DFT (r2SCAN) run on hexagonal MgCu3 in P6_3/mmc, hexagonal finished: formation energy = -0.04 eV per atom
DFT (r2SCAN) run on cubic MgPdAgAu in F-43m, cubic finished: shortest Mg–Au bond length = 2.79 Å, shortest Mg–Pd bond length = 2.79 Å, shortest Pd–Ag bond length = 2.79 Å
r²SCAN+rVV10 shifted to the HSE06 gap run on tetragonal HgBeTe2 in I-42d, tetragonal finished: zero-frequency electronic refractive index = 2.99, ion-clamped dielectric constant = 8.96, refractive index n (λ = 589 nm) = 3.56, optical birefringence (λ → ∞) = 0.162, birefringence Δn at 589 nm = 0.254, lowest photon energy with direct absorption coefficient α_dir ≥ 1 μm⁻¹ = 1.99 eV
r²SCAN+rVV10 run on orthorhombic KLiY2Se4 in Cmcm, orthorhombic finished: mean atomic volume = 25.8 Å^3/atom
DFT (r2SCAN) run on orthorhombic Zr6C4Sb in Cmcm, orthorhombic finished: occupied Sb 5p band center relative to the Fermi level = -3.70 eV
DFT (r2SCAN) run on CsNbO3 in P21/c finished: mean atomic volume = 19.0 Å^3/atom; vs experimental value: volume = 18.67 Å³/atom (diffraction)
r²SCAN+U run on monoclinic MgCrP4O12 in C2/c, monoclinic finished: magnetization = 0.21 T
DFT (r2SCAN) run on CoCrN2 in I-42d finished: formation energy = -0.36 eV per atom
DFT (r2SCAN) run on tetragonal LaNi3Ga4 in P4/mmm, tetragonal finished: mean atomic volume = 16.3 Å^3/atom
r²SCAN+U run on Mn2P2O7 in P21/c finished: avg. Bader vol. (Mn) = 10.5 Å³, avg. Bader vol. (P) = 2.7 Å³, avg. Bader vol. (O) = 14.2 Å³
r²SCAN+U run on NaTiF4 in Pbcn finished: mean atomic volume = 13.2 Å^3/atom; vs experimental value: volume = 13.21 Å³/atom (diffraction)
DFT (r2SCAN) run on Ba2Zn(BO3)2 in C2/m finished: E_hull = 19 meV per atom, energy of cohesion = 5.90 eV per atom, volumetric mass density = 5.47 g cm⁻³